{"compound": "MnVO4", "space_group": "P2_1/c", "system": "+1.6% (010) biaxial strain", "method": "DFT-LDA", "net spin moment [μ_B/atom]": 0.60}
{"compound": "Ba4BiAsSb2O12", "space_group": "I4/mmm", "system": "+2% strain applied along the [001] axis", "method": "PET-MAD-S 1.6 (machine-learned potential)", "strain energy per atom [meV/atom]": 2.485, "uniaxial normal stress (compression negative) [GPa]": 2.527}
{"compound": "In6AlAs7", "space_group": "R3m", "method": "GGA-PBE", "crystallographic density Dx [g/cc]": 5.126, "mean NN distance [Å]": 2.632, "a [Å]": 4.330, "cell parameter along the c axis [Å]": 74.24, "mean Al-site bond distance (CN = 4) [Å]": 2.568}
{"compound": "ordered W0.5Mo0.5S2", "space_group": "Cm", "system": "-1.2% (100) biaxial strain", "method": "GFN1-xTB (tight binding)", "remark": "doubtful", "electron band mass [m0]": 1.05}
{"compound": "CrBr3", "system": "sheet", "method": "HSE", "net spin moment [μ_B/atom]": 0.75}
{"compound": "Sb10Te3", "space_group": "R-3m", "system": "+3% biaxial strain in the (0001) plane", "method": "GGA-PBEsol", "volume [A^3/atom]": 31.3, "experimental value": "unstrained Sb10Te3 (R-3m): volume 30.84 Å³/atom (293 K, diffraction)"}
{"compound": "NaZnO4", "space_group": "P2/m", "method": "GGA-PBEsol", "volume [A^3/atom]": 10.7}
{"compound": "KNaH2S2", "space_group": "Pm", "method": "DFT-LDA", "remark": "doubtful: it includes the strain energy of another functional's geometry", "ΔEf [eV atom⁻¹]": -0.79}
{"compound": "VW3", "space_group": "Cmmm", "system": "+2.4% (010) biaxial strain", "method": "PET-OMAD-S (machine-learned potential)", "lowest optical-branch frequency at the BZ center (negative for an imaginary mode) [cm^-1]": 83.88}
{"compound": "ordered HgS0.2Te0.8", "space_group": "R3m", "system": "constrained to the Cd5STe4 lattice", "method": "GGA-PBE", "calculated Eg [eV]": 0.00}
{"compound": "CrCl3", "system": "sheet, +1% biaxial strain in its plane", "method": "GGA-PBEsol", "maximum site-projected spin moment [μ_B]": 2.641, "strain energy per atom [meV/atom]": 1.142, "mean in-plane 2D stress (positive = tensile) [N/m]": 0.480}
{"compound": "MgSnS2", "space_group": "P4mm", "method": "SCAN", "electron band mass [m0]": 0.29}
{"compound": "MnFeSb", "space_group": "P-62m", "method": "DFT-LDA", "volume [A^3/atom]": 14.7}
{"compound": "orthorhombic tridymite (silica)", "space_group": "C222_1", "system": "+1% (001) biaxial strain", "method": "GGA-PBEsol", "volume [A^3/atom]": 15.7, "experimental value": "unstrained SiO2 (C2221): volume 15.08 Å³/atom (diffraction)"}
{"compound": "WN (tungsten mononitride)", "space_group": "P6_3mc", "method": "DFT-LDA", "volume [A^3/atom]": 11.4, "experimental value": "WN (P-6m2): volume 10.23 Å³/atom (diffraction)"}
{"compound": "Zr2Ge2SO", "space_group": "P4mm", "method": "GGA-PBE", "ΔEf [eV atom⁻¹]": -1.25}
{"compound": "Ga4PAs3", "space_group": "Pmm2", "method": "GGA-PBEsol", "calculated Eg [eV]": 0.73, "experimental value": "Ga4PAs3 (alloy, F-43m): band gap 1.72 eV (film, photoluminescence)"}
{"compound": "NbS2 (niobium disulfide)", "space_group": "R3m", "system": "at 8 gigapascals", "method": "PBE+D3(BJ)", "crystallographic density Dx [g/cc]": 5.245, "mean NN distance [Å]": 2.432, "shortest interatomic distance involving Nb [Å]": 2.428, "experimental value": "NbS2 (rhombohedral, R3m) at ambient pressure: density 4.4 g/cm³ (298 K)"}
{"compound": "TaNbP2", "space_group": "P4/mmm", "method": "GGA-PBE", "ΔEf [eV atom⁻¹]": -0.54}
{"compound": "PdNiGe2", "space_group": "P2_1/m", "system": "+3% (010) biaxial strain", "method": "GGA-PBE", "near-Fermi-level density of states (DOS, window half-width ≈ 0.2 eV) [states/eV per atom]": 0.361, "strain energy per atom [meV/atom]": 6.369, "average of the two in-plane principal stresses (tension taken as positive) [GPa]": 2.481}
{"compound": "ordered Cd0.5Zn0.5Se", "space_group": "R3m", "system": "+3% (0001) biaxial strain", "method": "PBE+D3(BJ)", "remark": "doubtful: it includes the strain energy of another functional's geometry", "strain energy per atom [meV/atom]": 11.16}
{"compound": "Sn3S2Se4", "system": "2D slab", "method": "DFT-LDA", "remark": "doubtful", "ionization potential [eV]": 6.15}
{"compound": "NiPd3", "space_group": "Pm-3m", "method": "rev-vdW-DF2", "near-Fermi-level density of states (DOS, window half-width ≈ 0.2 eV) [states/eV per atom]": 1.811, "mean Fermi velocity ⟨vF⟩ [10⁵ m/s]": 2.565, "spin polarization ratio near the Fermi energy [%]": -52.77, "Voigt–Reuss–Hill shear modulus [GPa]": 61.04, "Hill-averaged Young's modulus [GPa]": 165.1, "elastic constant C11 [GPa]": 235.1}
{"compound": "Ge2N2O", "space_group": "Cmc2_1", "system": "-0.8% (001) biaxial strain", "method": "GGA-PBEsol", "remark": "doubtful", "mean NN distance [Å]": 1.788, "shortest center-to-vertex distance in the Ge coordination polyhedron [Å]": 1.764, "longest center-to-vertex distance in the Ge coordination polyhedron [Å]": 1.833}
{"compound": "Zr5Al2C3", "space_group": "R-3m", "system": "under biaxial strain of -4.5% in the (0001) plane, other dimensions fixed", "method": "vdW-DF-cx", "near-Fermi-level density of states (DOS, window half-width ≈ 0.2 eV) [states/eV per atom]": 0.379}
{"compound": "L12 scandium trialuminide", "system": "-1.5% (001) biaxial strain", "method": "GGA-PBE", "remark": "without LO-TO splitting", "highest optical phonon frequency at Γ [cm^-1]": 345}
{"compound": "DyPtBi", "space_group": "F-43m", "method": "LDA (VWN)", "near-Fermi-level density of states (DOS, window half-width ≈ 0.2 eV) [states/eV per atom]": 3.597, "mean Fermi velocity ⟨vF⟩ [10⁵ m/s]": 0.454, "spin polarization ratio near the Fermi energy [%]": -94.18, "maximum site-projected spin moment [μ_B]": 4.749}
{"compound": "Zr3C2", "space_group": "P6_3/mmc", "method": "PET-MAD-S 1.6 (machine-learned potential)", "lowest optical-branch frequency at the BZ center (negative for an imaginary mode) [cm^-1]": -27.33}
{"compound": "zinc-blende ZnS", "space_group": "F-43m", "system": "+1.6% uniaxial strain along [001]", "method": "SCAN", "electron band mass [m0]": 0.19, "experimental value": "unstrained ZnS (F-43m): electron mass 0.2 m_e (infrared cyclotron resonance in pulsed fields)"}
{"compound": "ordered Zr0.2Ti0.8N", "space_group": "I4/m", "system": "+2.4% strain applied along the [100] axis", "method": "AM05", "volume [A^3/atom]": 10.0}
{"compound": "NaSnP", "space_group": "P63mc", "method": "r²SCAN", "lowest optical-branch frequency at the BZ center (negative for an imaginary mode) [cm^-1]": 36.65, "average electronic part of the relative permittivity": 8.976, "long-wavelength index of refraction (isotropic average)": 2.996}
{"compound": "C14 ZrOs2", "method": "LAK", "near-Fermi-level density of states (DOS, window half-width ≈ 0.4 eV) [states/eV per atom]": 0.828}